A (10-10) slab of Cd₃S₂Te in P6₃mc (11.1 Å slab) was studied in HSE06, where its nearest-neighbor distance averaged over all atoms equals 2.557 Å, its vertical distance between the film's topmost and bottommost nuclei equals 9.801 Å and its smallest interatomic separation equals 2.407 Å. Within r2SCAN, MgLu2TiO6 in P21/c is found to have a mean atomic volume of 11 Å³/atom. Within HSE12s, a (100) slab of PbTi₂O₅ in Pmmn (3.7 Å slab) is found to have an IP of 7.6 eV. Within optB86b-vdW, L12 Fe₃Ge is found to have a D(E) averaged from about 0.4 eV below to about 0.4 eV above EF of 0.957 states/eV per atom and a maximum spin magnetic moment on a single atom of 2.187 μB. In the lab, it shows an ordered moment of 2.2 μB (for Fe, by magnetisation measurements). Within r2SCAN+rVV10+SOC, BaRh₂Sb in R-3m is found to have a mean atomic volume of 24 Å³/atom. Within BEEF-vdW, a neutral B vacancy (site 1 of 2) in neptunium hexaboride in P4/mmm (28-atom supercell) (remark: doubtful) is found to have a total spin magnetic moment of the cell of 0.001 μB and a maximum spin magnetic moment on a single atom of 3.757 μB. A film with its surfaces parallel to the (110) planes of Ti₂FeIn (thickness ≈ 8 Å, indices referred to the ordered cell, Al substituted for the outermost In) was studied in SCAN+rVV10, where its D(E) averaged from about 0.2 eV below to about 0.2 eV above EF equals 0.914 states/eV per atom. A two-dimensional (2D) nanosheet of ordered GeS₀.₅Te₀.₅ in Pmc2₁ (4 layers thick) was studied in optB88-vdW (remark: doubtful), where its CBM depth below vacuum equals 3.6 eV. N substituting for O (4-fold site) in KCrS₂O₈ in P-3 (1 of 24 replaced) was studied in r2SCAN, where its unit cell dimension a equals 4.766 Å, its c-axis lattice parameter equals 8.135 Å, its average nearest-neighbor distance at the doped site equals 1.512 Å and its lattice volume change on a per-atom basis equals 1.266 %. VSe₂H in R3m was studied in PBEsol+DMFT, where its largest screened d-shell local moment in the paramagnetic phase equals 0.082 μB and its largest instantaneous d-shell magnetic moment equals 1.760 μB. Within optB88-vdW, a (100) slab of PtZn₃ in Pmmn (4.4 Å slab) is found to have a D(E) averaged from about 0.2 eV below to about 0.2 eV above EF of 0.362 states/eV per atom. Na substituting for Li (site 1 of 2) in hexagonal lithium peroxide in P6₃/mmc (1 of 36 replaced) was studied in PBEsol, where its substitution energy equals 1.0 eV.